DFT results

Tl₂Pd₅Te₂Se₄ (C2/m, no. 12)
functional: r2SCAN
E_f: -0.4 eV per atom

ReO₂N (Cmcm, no. 63)
functional: r2SCAN+rVV10
E_f: -1.0 eV per atom

calcium magnesium fluoride (CaMgF₄) (Cmc2₁, no. 36)
functional: r2SCAN
E_f: -4.0 eV per atom

Ta6Sn2B (P-62m)
functional: r2SCAN
E_f: -0.2 eV per atom

TlPb2BiO4 (P4mm)
functional: HSE06
E_f: -0.9 eV per atom

Nb3Rh4Pd2B6 (P1)
functional: r2SCAN
E_f: -0.5 eV per atom

cesium cadmium hydride (Cs₂CdH₄) (I4̄m2, no. 119)
functional: r2SCAN+rVV10
E_f: -0.2 eV per atom

WMoSeS3 (P3m1)
functional: r2SCAN+D4
E_f: -0.9 eV per atom

Ca₅Ga₅Si₃H₂ (R3m, no. 160)
functional: r2SCAN
E_f: -0.5 eV per atom

orthorhombic ZnSb (Pbca, no. 61)
functional: r2SCAN
E_f: -0.1 eV per atom
experiment: formation enthalpy -3.6 kcal/mol (298 K)

K₂S₂O₇ (C2/c, no. 15)
functional: r2SCAN
E_f: -1.8 eV per atom
experiment: formation enthalpy -1.8698 eV/atom (monoclinic, 298 K)

HfRuTe (F-43m)
functional: r2SCAN
E_f: -0.7 eV per atom

strontium yttrium arsenide (Sr₂Y₅As₄) (P3̄m1, no. 164)
functional: r2SCAN
E_f: -1.3 eV per atom

BaSi2B2O8 (P-3)
functional: r2SCAN
E_f: -3.0 eV per atom

alpha-MoSi₂
functional: r2SCAN+rVV10
E_f: -0.5 eV per atom
experiment: formation enthalpy -132 kJ/mol (298 K, Knudsen effusion)

scandium niobium carbide (ScNb₄C₅) (I4/m, no. 87)
functional: r2SCAN
E_f: -0.7 eV per atom

lithium magnesium chloride (LiMgCl₃) (R3c, no. 161)
functional: r2SCAN
E_f: -2.1 eV per atom

SrHF (Pnma)
functional: optB86b-vdW
E_f: -2.4 eV per atom

Na₂CaTeI₂ (I4/mmm, no. 139)
functional: r2SCAN+rVV10
E_f: -1.6 eV per atom

LaBr₃(ClO₂)₂ (P1̄, no. 2)
functional: r2SCAN+rVV10
E_f: -0.9 eV per atom

Li₂In₃ intermetallic (P4/nmm, no. 129)
functional: r2SCAN
E_f: -0.3 eV per atom

Sr3RhPt2 (P63/mcm)
functional: r2SCAN+rVV10
E_f: -0.6 eV per atom

BaEr₂Si₃O₁₀ (P2₁/m, no. 11)
functional: r2SCAN
E_f: -3.5 eV per atom

rubidium copper telluride (RbCuTe) (Pnma, no. 62)
functional: r2SCAN+rVV10
E_f: -0.6 eV per atom

magnesium zinc arsenide (MgZn₂As₂) (P3̄m1, no. 164)
functional: r2SCAN+rVV10
E_f: -0.4 eV per atom

SrPd (Pm-3m)
functional: r2SCAN
E_f: -0.5 eV per atom

sodium barium phosphide (Na₂Ba₂P) (P3̄m1, no. 164)
functional: optB86b-vdW
E_f: -0.5 eV per atom

Cs₂Sr(TeO₃)₂ (R3̄m, no. 166)
functional: r2SCAN+rVV10
E_f: -1.9 eV per atom

SrBi2O6 (P-31m)
functional: rev-vdW-DF2
E_f: -1.5 eV per atom

ReCoP2 (P63/mmc)
functional: r2SCAN
E_f: -0.4 eV per atom

CsHfIO₆ (Imma, no. 74)
functional: r2SCAN+rVV10
E_f: -1.9 eV per atom

ordered Ta₀.₄Nb₀.₆ (I4/mmm, no. 139)
functional: r2SCAN
E_f: 0.0 eV per atom